formula; space group; system; theory; remark; result; experiment
PbSnBr₆; P312, no. 149; -; LDA; -; theoretical electronic band gap 1.04 eV; -
VNbC2; P-6m2; -1% biaxial strain in the (0001) plane; PET-OMat-S (machine-learned potential); -; V/N 10.1 Å3/atom; -
β-Ge3N4; P63/m; started as P63; revTPSS; doubtful: it includes the strain energy of another functional's geometry; relative energy E_rel (reference: P63/m structure) 0.03 meV per atom; -
HfTaSn₂S₈; -; atomically thin sheet; LDA; -; work function 5.99 eV; -
HfSiN2O; Cm; -; HSE06@PBE; -; theoretical electronic band gap 4.50 eV; -
Hf₂SnSiO₈; Cmm2, no. 35; -; LDA; doubtful: it includes the strain energy of another functional's geometry; formation energy from the elements -3.07 eV/atom; -
Pt3IrAl4; R3; +1% uniaxial strain along [0001]; PBE; -; "DOS near EF (about ±0.2 eV) 0.467 states/eV per atom; ΔE vs. the undeformed cell 0.831 meV per atom; uniaxial stress (tension positive) 1.802 GPa"; -
4H-zinc sulfide; -; +4.5% shear strain between [11-20] and [1-100]; r²SCAN+D4; without LO-TO splitting; maximum zone-center phonon frequency (no LO-TO splitting) 345 cm⁻¹; unstrained ZnS (F-43m): highest zone-centre phonon = 277 cm⁻¹ (Raman scattering at room temperature)